Simulation summary

Calculations on the point defect Ti<sub>Si</sub> in CuSiO<sub>3</sub> (copper(II) metasilicate) (space group Pmma) (25% Ti) with r2SCAN+rVV10 (remark: not the ground state) yield a cell spin magnetic moment of 4 μB and a largest local magnetic moment (spin contribution) of 0.687 μB.
In experiments on undoped SrY2O4 (Pnma), the band gap is 6.1 eV (vacuum-ultraviolet reflectance). Calculations on the point defect Na<sub>Sr</sub> in SrY<sub>2</sub>O<sub>4</sub> (strontium yttrate) (space group I4<sub>1</sub>/amd) (1 in 4) with DFT-LDA (remark: doubtful: the moment doesn't fit the electron count, so bands are partly filled on this k-mesh) yield a computed width of the largest electronic gap close to E<sub>F</sub> of 3.785 eV and a computed electronic gap between occupied and empty levels of 0.000 eV.
With r2SCAN meta-GGA, we obtain for the point defect Mo<sub>Al</sub> in Ti<sub>2</sub>AlN MAX phase (1 in 8) a lattice parameter a of 2.971 Å, a c of 13.66 Å, a mean dopant-site bond length (CN = 12) of 2.898 Å and a ΔV<sub>atom</sub>/V<sub>atom</sub> of -0.110 %.
Calculations on a neutral Al vacancy (next to 4 As) in Al6As5Sb (space group C222) (24-atom cell) with DFT (PBEsol) yield a computed width of the largest electronic gap close to E<sub>F</sub> of 0.843 eV and a computed electronic gap between occupied and empty levels of 0.000 eV.
With HSE06 hybrid DFT, we obtain for the point defect Ir<sub>Si</sub> in Ti<sub>5</sub>Si<sub>3</sub> (pentatitanium trisilicide) (space group P6<sub>3</sub>/mcm) (1 in 12) a N(E) within ~0.4 eV of E<sub>F</sub> of 0.483 states/eV per atom.
Calculations on the (111) surface of alpha′-Ag3In (space group Pm-3m) (9.6 Å film) with r2SCAN meta-GGA yield a surface formation energy of 0.71 J m⁻².
Calculations on a (101) film of Au2In (about 9 Å thick) with DFT (PBEsol) yield a lattice parameter a of 5.510 Å, a lattice parameter b of 5.601 Å, an avg. NN distance r<sub>NN</sub> of 2.780 Å and a vertical distance between the top and bottom atoms of 7.237 Å.
With r2SCAN meta-GGA, we obtain for vanadium incorporated on the W sublattice (site 5 of 5) in W<sub>5</sub>MoIr<sub>5</sub>Cu (space group Pm) (1 in 10) a lattice parameter a of 5.540 Å, a lattice parameter b of 4.431 Å, a c of 7.278 Å, a mean dopant-site bond length (CN = 12) of 2.723 Å and a ΔV<sub>atom</sub>/V<sub>atom</sub> of -0.641 %.
With r2SCAN meta-GGA, we obtain for PdPtGe (space group I-4m2) a N(E) within ~0.2 eV of E<sub>F</sub> of 0.271 states/eV per atom and a ⟨v<sub>F</sub>⟩ of 10.06 10⁵ m/s.
With HSE06 hybrid DFT, we obtain for ordered GaP<sub>0.8</sub>Sb<sub>0.2</sub> (space group Cm) a lattice parameter a of 13.11 Å, a lattice parameter b of 3.956 Å, a c of 9.692 Å, a density ρ of 4.510 g/cc, an avg. NN distance r<sub>NN</sub> of 2.389 Å and an angle between the a and c axes of the conventional cell of 119.5 °.
With DFT (PBEsol), we obtain for the (010) surface of TiRu3Al2 (space group Cmmm) (19.0 Å film) a vacuum work function of 4.76 eV.
With HSE06 hybrid DFT, we obtain for Rb substituting for Ba (6-fold site) in Ba2TiO4 (space group P21/c) (1 in 8) a computed width of the largest electronic gap close to E<sub>F</sub> of 3.302 eV, a computed electronic gap between occupied and empty levels of 2.235 eV, a cell spin magnetic moment of 1 μB and a largest local magnetic moment (spin contribution) of 0.502 μB.
With DFT-LDA, we obtain for a neutral Ga vacancy (next to 4 P) in Ga8P5Sb3 (space group R3) (32-atom cell, from the pure elements) (remark: doubtful: it includes the strain energy of another functional's geometry) an E<sub>f</sub> of 2.49 eV.
With HSE06 hybrid DFT, we obtain for the point defect Ru<sub>Al</sub> in delafossite silver aluminum oxide (space group R-3m) (1 in 7) an energy of substitution of 5.57 eV.
With HSE06 hybrid DFT, we obtain for Sr<sub>2</sub>Ca<sub>2</sub>Pt<sub>2</sub>Pd (space group R3m) a formation enthalpy of -0.75 eV per atom.
With DD-PBE0, we obtain for ordered Hg<sub>0.2</sub>Zn<sub>0.8</sub>S (space group I-4) a computed width of the largest electronic gap close to E<sub>F</sub> of 2.639 eV and a computed electronic gap between occupied and empty levels of 2.639 eV.
Calculations on a (010)-oriented surface of ordered AlAs<sub>0.5</sub>Sb<sub>0.5</sub> (space group Pmc2<sub>1</sub>) (14.4 Å film) with HSE06 hybrid DFT yield an avg. NN distance r<sub>NN</sub> of 2.516 Å, a slab thickness d between the centres of the outermost atoms of 12.58 Å and a min. internuclear distance of 2.484 Å.
As measured, bulk TiIr (phase not stated) has a band gap of 0 eV (a metal, no gap). Calculations on the (010) surface of TiIr (space group Cmcm) (12.2 Å film) with HSE06 hybrid DFT yield a computed electronic band gap of 0.00 eV.
With DFT (PBEsol), we obtain for the (11-20) surface of SnGe8C (space group R3m) (5.9 Å film) a N(E) within ~0.2 eV of E<sub>F</sub> of 0.272 states/eV per atom.
Calculations on a free-standing 2D crystal of HfSnPtSe<sub>6</sub> (space group Cm) (2 layers) with rVV10 (remark: doubtful) yield an ionisation energy of 5.71 eV.
Calculations on BeZn<sub>2</sub>Se<sub>2</sub>Te (space group P3m1) with HSE06 hybrid DFT yield a computed width of the largest electronic gap close to E<sub>F</sub> of 2.370 eV and a computed electronic gap between occupied and empty levels of 2.370 eV.
Calculations on SrPbCrReO6 (space group F-43m) with DFT (PBEsol) (remark: doubtful) yield a density ρ of 8.820 g/cc, an avg. NN distance r<sub>NN</sub> of 2.105 Å, a lattice parameter a of 7.795 Å, an average distance d<sub>avg</sub> from Sr to the 12 nearest atoms of 2.756 Å and an average distance d<sub>avg</sub> from Pb to the 12 nearest atoms of 2.756 Å.
Calculations on the (100) surface of EuRh2Ge2 (space group I4/mmm) (8.2 Å film) with DFT (PBEsol) yield a vacuum work function of 4.06 eV.
Calculations on the point defect P<sub>Se</sub> (site 4 of 4) in PbSnSe<sub>2</sub> (space group P2/m) (1 in 16) with DFT (PBEsol) yield a lattice parameter a of 8.476 Å, a lattice parameter b of 6.002 Å, a c of 9.483 Å, a mean dopant-site bond length (CN = 6) of 2.868 Å and a ΔV<sub>atom</sub>/V<sub>atom</sub> of -0.689 %.